crystal	symmetry	case	functional	computed band gap [eV]	experiment
NiCu4Al7	Pmmm	-	DFT (r2SCAN)	0.00	-
wurtzite InP	P63mc	-	PW91	0.47	InP (P63mc): band gap = 1.42 eV (nanostructure, 300 K, photoluminescence)
rhombohedral InGaN₂	R-3m	at 16 GPa	r2SCAN+D3(BJ)	1.54	In0.5Ga0.5N (alloy, wurtzite, P63mc): band gap = 1.75 eV (film, 295 K, optical absorption)
WMo3Se2Te6	P3m1	+3% biaxial strain in the (0001) plane	HSE06@PBE	0.70	-
TiGeSiO6	P2	-1% biaxial strain in the (001) plane	hybrid DFT (HSE06)	6.08	-
hexagonal In₂GaAlS₆	P-6m2	-	DFT (r2SCAN)	0.76	-
hexagonal CaInNH₂	P-6m2	at 3 GPa	LDA (VWN)	0.40	-
hexagonal Hf₂N₂S	P6₃/mmc	-	RPBE	0.89	-
α-zinc phosphide	-	-0.8% uniaxial strain along [100]	PBEsol+D3	0.37	unstrained Zn3P2 (P42/nmc): band gap = 1.5 eV (300 K, direct)
rhombohedral IrV₃O₆	R3m	-	rSCAN	0.00	-
rhombohedral CuInO₃	R3m	-2.4% uniaxial strain along [0001]	DFT-PBE	0.00	-
tetragonal Y₂ScInN₄	I4/mmm	-	revPBE	0.53	-